Cd$_{3}$HgSTe$_{3}$ (space group Amm2, No. 38)
functional: DFT (PBEsol)
volume: 31.8 Å³ per atom

Mo$_{2}$ZrHfSi$_{2}$ (space group Cm, No. 8)
functional: DFT (PBEsol)
volume: 16.2 Å³ per atom

open-framework elemental silicon (Si24)
functional: revTPSS
volume: 21.6 Å³ per atom
measured: Si (Fd-3m): volume = 20.02 Å³/atom (298 K, diffraction)

Ba2NiAgN (space group P4/mmm)
functional: SevenNet-0 (machine-learned potential)
volume: 25.3 Å³ per atom

Ag$_{7}$P (space group Fm-3m, No. 225)
functional: r2SCAN meta-GGA
volume: 17.1 Å³ per atom

Pb$_{2}$HfGeO$_{8}$ (space group Immm, No. 71)
functional: PET-MAD-S 1.6+D3(BJ) (machine-learned potential)
volume: 12.4 Å³ per atom

SrNa$_{2}$SiO$_{4}$ (space group I-42m, No. 121)
functional: DFT (PBEsol)
volume: 13.0 Å³ per atom

TaNb2AsP2 (space group Imm2)
functional: r2SCAN0
volume: 16.1 Å³ per atom

GaAlB2P4 (space group Pm)
functional: PET-OMat-S (machine-learned potential)
volume: 16.1 Å³ per atom

Zn$_{2}$AuMg (space group I4/mmm, No. 139)
functional: HSE12
volume: 16.0 Å³ per atom

AlCdCuS$_{3}$ (space group Cm, No. 8)
functional: DFT-LDA
volume: 19.7 Å³ per atom

Al$_{2}$Rh$_{3}$Y (space group P6/mmm, No. 191)
functional: HSE06 hybrid DFT
volume: 16.6 Å³ per atom

HgAu$_{2}$SiSSe$_{3}$ (space group Cm, No. 8)
functional: DFT (PBEsol)
remark: doubtful: it relaxed to a cell whose proportions differ from the given one's by over 8%
volume: 23.5 Å³ per atom

InOs$_{2}$Ta (space group Fm-3m, No. 225)
functional: DFT (PBEsol)
volume: 16.0 Å³ per atom

RuY$_{2}$Te (space group R-3m, No. 166)
functional: DFT (PBEsol)
volume: 25.3 Å³ per atom

SnZrTiC (space group P-6m2, No. 187)
functional: PET-OMAD-S (machine-learned potential)
volume: 16.0 Å³ per atom

BaGeAs2O8 (space group C2/m), -0.5% biaxial strain in the (001) plane
functional: r2SCAN meta-GGA
volume: 13.9 Å³ per atom

Si$_{5}$Sn (space group P3m1, No. 156)
functional: GFN1-xTB (tight binding)
volume: 23.4 Å³ per atom

GaAl$_{2}$Ni$_{3}$Fe$_{3}$Ta$_{3}$ (space group Imm2, No. 44)
functional: SevenNet-0 (machine-learned potential)
volume: 13.2 Å³ per atom

V$_{2}$NbTa$_{3}$C$_{6}$ (space group P3m1, No. 156)
functional: DFT (PBEsol)
volume: 10.3 Å³ per atom

AuH$_{4}$WNS$_{4}$ (space group I-4, No. 82)
functional: MACE-MPA-0+D3(BJ) (machine-learned potential)
volume: 16.2 Å³ per atom

tetragonal ZrTaMo₂Ge₂ (space group P4mm)
functional: HSE06 hybrid DFT
volume: 16.7 Å³ per atom

BeCd3Te3Se (space group R3m)
functional: DFT (PBEsol)
volume: 29.2 Å³ per atom

Rh$_{2}$Cr (space group Cmcm, No. 63)
functional: HSE06 hybrid DFT
volume: 12.7 Å³ per atom